At the r2SCAN+SOC level, AlB3P2Sb2 (space group Cmm2) (at p = 12 GPa) shows a density of electronic states g(E) within roughly 0.2 eV on either side of the Fermi level of 0.035 states/eV per atom.
At the r²SCAN level, CdNi6Ti (space group P4/mmm) shows a density of electronic states g(E) within roughly 0.2 eV on either side of the Fermi level of 0.683 states/eV per atom, a spin polarization near EF of -76.00 % and a maximum site-projected spin moment of 0.358 μ_B.
At the PBEsol level, RuTaW2 (space group C2/m) shows a density of electronic states g(E) within roughly 0.2 eV on either side of the Fermi level of 0.735 states/eV per atom, an avg. Fermi velocity vF of 4.871 10⁵ m/s, an isotropic shear modulus μ (Hill approximation) of 126.0 GPa, a VRH Young's modulus of 330.7 GPa, a Drude plasma energy ħω_p averaged over directions of 6.276 eV and a mean ρ0 × λ over crystal directions of 7.572 10⁻¹⁶ Ω m².
At the PBEsol level, BaCu2Rh (space group R3m) shows a density of electronic states g(E) within roughly 0.2 eV on either side of the Fermi level of 0.495 states/eV per atom, an avg. Fermi velocity vF of 5.109 10⁵ m/s, an isotropic shear modulus μ (Hill approximation) of 25.08 GPa, a VRH Young's modulus of 67.07 GPa, a c11 of 160.5 GPa and a c12 of 62.23 GPa.
According to LDA (VWN), RuTi3 (space group P4/mmm) has a density of electronic states g(E) within roughly 0.2 eV on either side of the Fermi level of 1.289 states/eV per atom and an avg. Fermi velocity vF of 2.801 10⁵ m/s.
According to r2SCAN+SOC, Zr3N2 (space group R-3m) (-1.2% uniaxial strain along [1-100]) has a density of electronic states g(E) within roughly 0.2 eV on either side of the Fermi level of 0.407 states/eV per atom.
According to PBEsol+SOC, Al6NbZr (space group C2/m) has a density of electronic states g(E) within roughly 0.2 eV on either side of the Fermi level of 0.291 states/eV per atom.
At the optB86b-vdW level, CuMn3 (space group Pm-3m) (using the Mn3Pt cell parameters) shows a density of electronic states g(E) within roughly 0.2 eV on either side of the Fermi level of 1.842 states/eV per atom, an avg. Fermi velocity vF of 2.116 10⁵ m/s and a maximum site-projected spin moment of 0.000 μ_B.
According to PBEsol, Mo6PtRh (space group Pm-3) has a density of electronic states g(E) within roughly 0.2 eV on either side of the Fermi level of 1.180 states/eV per atom, an isotropic shear modulus μ (Hill approximation) of 100.9 GPa, a VRH Young's modulus of 271.0 GPa, a c11 of 522.9 GPa, a c12 of 170.3 GPa and a c44 of 68.21 GPa.
At the PBEsol level, Cu3Sc2Ti (space group Cmmm) shows a density of electronic states g(E) within roughly 0.2 eV on either side of the Fermi level of 1.077 states/eV per atom, a spin polarization near EF of 23.95 %, an isotropic shear modulus μ (Hill approximation) of 32.82 GPa, a VRH Young's modulus of 89.51 GPa, a maximum site-projected spin moment of 0.429 μ_B and a Poisson's ratio (Voigt–Reuss–Hill average) of 0.364.
At the r2SCAN+SOC level, CVZr (space group P2_1/m) (using the NbVC cell parameters) shows a density of electronic states g(E) within roughly 0.2 eV on either side of the Fermi level of 0.724 states/eV per atom.
At the r²SCAN level, Fe4ScTi (space group F-43m) (remark: doubtful) shows a density of electronic states g(E) within roughly 0.2 eV on either side of the Fermi level of 0.390 states/eV per atom, a spin polarization near EF of -14.93 % and a maximum site-projected spin moment of 2.540 μ_B.
According to WC, Pd2ScZn2 (space group C2/m) has a density of electronic states g(E) within roughly 0.2 eV on either side of the Fermi level of 0.409 states/eV per atom.
According to PBEsol, N4NbTi2Zr (space group Pmm2) (using the HfZrTi2N4 cell parameters) has a density of electronic states g(E) within roughly 0.2 eV on either side of the Fermi level of 0.440 states/eV per atom.
At the PBEsol level, Al3IrTiW (space group Amm2) shows a density of electronic states g(E) within roughly 0.2 eV on either side of the Fermi level of 0.574 states/eV per atom, an isotropic shear modulus μ (Hill approximation) of 77.20 GPa, a VRH Young's modulus of 202.5 GPa, a Drude plasma energy ħω_p averaged over directions of 3.093 eV, a mean ρ0 × λ over crystal directions of 18.42 10⁻¹⁶ Ω m² and a Poisson's ratio (Voigt–Reuss–Hill average) of 0.312.
Experiment gives CuFeO2 (R-3m) an ordered moment of 4.4 μB (for Fe, by neutron diffraction). According to AM05, rhombohedral CuFeO2 (remark: doubtful: it relaxed to a cell whose proportions differ from the given one's by over 8%) has a density of electronic states g(E) within roughly 0.2 eV on either side of the Fermi level of 0.807 states/eV per atom, an avg. Fermi velocity vF of 0.995 10⁵ m/s, a spin polarization near EF of -94.41 % and a maximum site-projected spin moment of 1.010 μ_B.